Computed values

Calculations on intermetallic NbNi₂Al₈ (space group Immm, No. 71) (+3% biaxial strain parallel to (100)) with PET-OMAD-S (machine-learned potential) yield a volume of 15.2 Å³/atom.

Calculations on BaCaScTiO₆ (space group F4̄3m, No. 216) with PBEsol yield a computed band gap of 0.00 eV.

With HSE06, we obtain for YSi2 (space group P6/mmm) (+1% uniaxial strain along [0001]) a volume of 18.9 Å³/atom. Experimentally, unstrained YSi2 (P6/mmm) has a volume of 17.71 Å³/atom (diffraction).

With HSE06, we obtain for intermetallic CrTl (space group Fd3̄m, No. 227) a density of states within about 0.2 eV of the Fermi level of 0.369 states/eV per atom and a largest spin moment on one atom of 4.417 μB.

With MACE-MPA-0 (machine-learned potential), we obtain for intermetallic Pd₂Pt₂Ni₃ (space group Cmmm, No. 65) (remark: without LO-TO splitting) a top optical phonon of 232 cm-1.

Calculations on TiNbGaC (space group Pm) with PBEsol yield a density of states within about 0.2 eV of the Fermi level of 0.425 states/eV per atom.

With r2SCAN, we obtain for Cs₂S₅ (cesium sulfide) (space group C2/m, No. 12) a bulk modulus of 20 GPa.

Calculations on W₃MoO₁₂ (tungsten molybdenum oxide) (space group I4mm, No. 107) (-2.4% [100] uniaxial strain) with GW (G0W0@r2SCAN) yield an onset of strong absorption (10 per μm) of 2.442 eV, a reflectance at 589 nm of 22.31 %, a refractive index at 589 nm of 2.789, a refractive index at 193 nm of 1.311 and an extinction coefficient at 193 nm of 1.430.

Calculations on In6BSb7 (space group R3) with PBEsol yield an elastic constant C44 of 20.06 GPa, a Poisson's ratio (Hill average) of 0.292, a Vickers hardness (empirical estimate) of 3.421 GPa, a longitudinal speed of sound in a polycrystal of 3.636 km/s, a transverse speed of sound in a polycrystal of 1.970 km/s and an elastic Debye temperature of 207.2 K.

Calculations on Sb₃AlN₂As₂ (space group P3m1, No. 156) with MACE-MPA-0 (machine-learned potential) yield a volume of 23.0 Å³/atom.

Calculations on HfNbPtS6 (space group P3m1) (-3% biaxial strain in the (0001) plane) with rev-vdW-DF2 yield a density of states within about 0.2 eV of the Fermi level of 0.271 states/eV per atom, an energy relative to the unstrained cell of 22.29 meV/atom and a mean in-plane stress, positive in tension of -6.054 GPa.

Calculations on PdCo₃SiGe₃ (space group Cm, No. 8) (-0.8% biaxial strain parallel to (100)) with MACE-MPA-0 (machine-learned potential) yield a volume of 13.7 Å³/atom.